When monoclinic La2Zn2O5 (Cc, No. 9) is calculated with HSE06 hybrid DFT, the calculated band gap is 4.4 eV. We ran DD-r²SCANH with spin-orbit coupling on defect chalcopyrite HgGa2Se4 and found that its calculated band gap is 2.0 eV. When it is measured, the band gap is 2.08 eV (experimental column of Table 2). When 2H-NbS2 is calculated with HSE06 hybrid DFT, the calculated band gap is 0.5 eV. In the lab, NbS2 (P63/mmc) shows a band gap of 0 eV (a metal, no gap). We ran r2SCAN meta-GGA on triclinic Li4Cr3Ti3V2O16 (P1, No. 1) and found that its calculated band gap is 0.5 eV. When trigonal ordered Cd0.25Zn0.75O (P3m1, No. 156) is calculated with HSE06 hybrid DFT, the calculated band gap is 1.7 eV. As measured, Cd0.25Zn0.75O (alloy, P63mc) has a band gap of 2.46 eV (film, near-band-edge luminescence). We ran r2SCAN meta-GGA on orthorhombic Ag8Hg3FeGe4O16 (Imm2, No. 44) and found that its calculated band gap is 0.0 eV. We ran evGW0 on orthorhombic ScInS3 (Cmc2_1, No. 36) and found that its calculated band gap is 3.4 eV. When monoclinic Ga5As3Te3 (Cm, No. 8) is calculated with r2SCAN meta-GGA, the calculated band gap is 0.5 eV. We ran r2SCAN meta-GGA on rhombohedral HfTaC2 (R-3m, No. 166) (nonmagnetic calculation) and found that its calculated band gap is 0.0 eV. We ran HSE06 hybrid DFT on rhombohedral In3GeO6 (R-3, No. 148) and found that its calculated band gap is 1.8 eV. We ran r²SCAN+rVV10 on orthorhombic MoRhP (Pnma, No. 62) and found that its calculated band gap is 0.0 eV. We ran TASK on tetragonal Gd2O2Te (I4/mmm, No. 139) and found that its calculated band gap is 2.5 eV.